Calculated properties

Ba2WO5 (space group C2/c) by SOGGA (remark: doubtful) → reciprocal of the direction-averaged inverse hole effective mass 2.097 m0
TaTiMoRh (space group P4mm) by DFT-PBEsol → product of resistivity and electron mean free path in the ab plane 14.91 10⁻¹⁶ Ω m², ρλ figure of merit for c-axis transport 32.57 10⁻¹⁶ Ω m², ν_VRH 0.354, aggregate compressional wave velocity V_P 5.269 km s⁻¹, transverse wave speed c_T in a polycrystalline solid 2.507 km s⁻¹, elastic-constant Debye temperature T_D 337.2 K
Be2Zn3Se4Te (space group R3m), -3% biaxial strain in the (11-20) plane by DFT-r2SCAN → atomic volume 20.8 Å^3/atom
hexagonal Zr₃C₂Si (space group P6₃/mmc, hexagonal) by DFT-PBEsol (remark: without LO-TO splitting) → highest-frequency Γ mode without LO–TO splitting 609 cm^-1
rhombohedral RhCuNa₂Cl₆ (space group R3, rhombohedral) by DD-r2SCANH → calculated band gap E_g 3.73 eV
trigonal Ba₃GeSn₂O₉ (space group P3̄m1, trigonal) by DFT-HSE06 → atomic volume 13.2 Å^3/atom
trigonal beryllium sulfide (BeS) (space group P3̄m1, trigonal) by DD-PBE0 → calculated direct gap E_g,dir 6.457 eV
orthorhombic AlGa₂Sb₂As (space group Imm2, orthorhombic) by DFT-PBEsol → bulk elastic modulus 58 GPa
rhombohedral MnCaF₆ (space group R3̄, rhombohedral), -3% uniaxial strain along [0001] by optB86b-vdW+U → net magnetization 0.38 μB/atom
CdPbC4N4S4 (space group C2) by DFT-HSE06 → average distance from the Cd site to its 4 nearest neighbors 2.432 angstrom
orthorhombic Sn₂SiC₃ (space group Imm2, orthorhombic) by DFT (LDA) → reciprocal of the direction-averaged inverse hole effective mass 0.361 m0, SiC–SnC mixing energy (F4̄3m endmembers as reference) 48.19 meV atom⁻¹, Voigt–Reuss–Hill shear modulus 114.7 GPa, VRH-averaged elastic modulus E 277.8 GPa, highest Gamma-point phonon wavenumber of the calculated cell 798.8 cm^-1, ν_VRH 0.211
tetragonal Sr₂SeH₂ (space group I4/mmm, tetragonal) by DD-RSH-CAM → calculated band gap E_g 3.83 eV
ThO2 (space group Fm-3m), at 9 GPa by mTASK → calculated band gap E_g 6.14 eV; vs observed: ThO2 (fluorite (cubic), Fm-3m) at ambient pressure: band gap = 5.4 eV (single crystal, spectroscopic ellipsometry)
rhombohedral magnesium gallium selenide (MgGa₂Se₄) (space group R3̄m, rhombohedral) by rVV10 → lowest zone-center optical phonon frequency (negative if imaginary) 33.85 cm^-1
tetragonal Ag₂ScSi₂ (space group I4/mmm, tetragonal) by DFT-r2SCAN → bulk elastic modulus 110 GPa
tetragonal ScCuGeS₄ (space group I4̄, tetragonal) by DFT-PBEsol → reciprocal of the direction-averaged inverse hole effective mass 2.276 m0, Voigt–Reuss–Hill shear modulus 10.49 GPa, VRH-averaged elastic modulus E 28.83 GPa, elastic modulus C11 49.97 GPa, elastic modulus C12 23.83 GPa
HfCu3 (space group Pm-3m), on the lattice of VCu3 by DFT-HSE06 → lowest zone-center optical phonon frequency (negative if imaginary) 86.03 cm^-1
alpha-Ti (space group P63/mmc), +0.5% uniaxial strain along [11-20] by AM05 (remark: without LO-TO splitting) → highest-frequency Γ mode without LO–TO splitting 195 cm^-1
AgPtNiZn (space group I-4m2) by rSCAN → calculated band gap E_g 0.00 eV
cubic GaIrSc₂ (space group Fm3̄m, cubic) by PBEsol+SOC → average DOS within approximately ±0.2 eV of the Fermi level 0.459 states/eV per atom
CoCuPt8 (space group Cmmm) by DFT-r2SCAN → D_calc 19.14 g/cc, average nearest-neighbour interatomic distance 2.682 angstrom, length of lattice vector a 3.896 angstrom, b 19.23 angstrom, c 3.897 angstrom, mean Co–neighbor distance (12 nearest neighbors) 2.675 angstrom
hexagonal Sc₄N₂SbTe (space group P6̄m2, hexagonal) by DFT (LDA) → average DOS within approximately ±0.2 eV of the Fermi level 0.600 states/eV per atom
trigonal VZrBr₆ (space group P3̄1m, trigonal) by LDA+U → calculated band gap E_g 1.48 eV
rhombohedral PbAs₂S₄ (space group R3̄m, rhombohedral) by DFT-HSE06 → calculated band gap E_g 1.39 eV